Calculated properties

| Crystal | Space group | System | Method | Remark | Result | lab value |
|---|---|---|---|---|---|---|
| TiPd | - | (010) film, about 11 Å thick (on the ordered crystal's own axes), with Pt for the outermost Pd | GGA-PBEsol | - | density of states N(E) averaged over approximately E<sub>F</sub> ± 0.2 eV 1.271 states/eV per atom | - |
| ZnHf<sub>2</sub>Si | - | (010)-oriented slab, film thickness ~9 Å, plane indexed on the ordered lattice, Hg replacing the outermost Zn atoms | HSE03 | - | density of states N(E) averaged over approximately E<sub>F</sub> ± 0.2 eV 0.719 states/eV per atom | - |
| Ca2Al2O5 | Ima2 | Re substituting for Al (4-fold site), 1 in 8 | r²SCAN | doubtful: two programs disagree under PBEsol | maximum local spin moment 0.904 Bohr magnetons | - |
| SeS | P212121 | N substituting for S (site 2 of 2), 1 in 16 | rVV10 | - | total magnetic moment per cell 1 Bohr magnetons; maximum local spin moment 0.224 Bohr magnetons | - |
| W<sub>2</sub>Nb<sub>4</sub>C<sub>5</sub> | C2 | carbon-site nitrogen (site 4 of 5), site fraction 1/15 | r²SCAN | - | density of states N(E) averaged over approximately E<sub>F</sub> ± 0.4 eV 0.398 states/eV per atom | - |
| Hf2Zr4TiN7 | Cm | neutral N vacancy (site 6 of 7), 42-atom cell, from the pure elements | PET-OMat-S (machine-learned potential) | - | E<sub>f</sub> 3.55 eV | - |
| Pd<sub>2</sub>LaMgGe<sub>2</sub>(10-10) surface | P-3m1 | 11.2 Å slab | PBEsol+DMFT | - | largest screened d-shell local moment in the paramagnetic phase 0.022 Bohr magnetons; maximum equal-time d-shell moment 0.708 Bohr magnetons; quasiparticle mass enhancement 1/Z 1.007 | - |
| VNi | P4/nmm | - | PET-OMat-S (machine-learned potential) | - | heat of formation -0.17 eV/atom | - |
| α-zirconium chloronitride | - | - | evGW0@PBEsol | - | computed band gap E<sub>g</sub> 3.13 eV | ZrNCl (R-3m): band gap 2.5 eV |
| TaTiMg(110) surface | P4/nmm | 4.6 Å slab | r²SCAN | - | E<sub>vac</sub> − E<sub>F</sub> 4.02 eV | - |
| Co<sub>2</sub>Sr<sub>3</sub>O<sub>4</sub>Cl<sub>2</sub> | - | (101)-oriented slab, around 8 angstroms thick, outermost cobalt swapped out for iron | r²SCAN | - | density of states N(E) averaged over approximately E<sub>F</sub> ± 0.2 eV 0.078 states/eV per atom; spin polarization near E<sub>F</sub> -22.53 %; maximum local spin moment 3.484 Bohr magnetons | - |
| Sr<sub>4</sub>As<sub>2</sub>Te | Fd-3m | - | HSE12 | - | computed widest gap in the density of states around E<sub>F</sub> 2.082 eV; computed E<sub>gap</sub> (HOMO-LUMO) 2.082 eV; Hill shear modulus 7.76 GPa; isotropic Young's modulus in the Voigt–Reuss–Hill (VRH) scheme 21.41 GPa; elastic constant C<sub>11</sub> 35.01 GPa; elastic constant C<sub>12</sub> 26.87 GPa | - |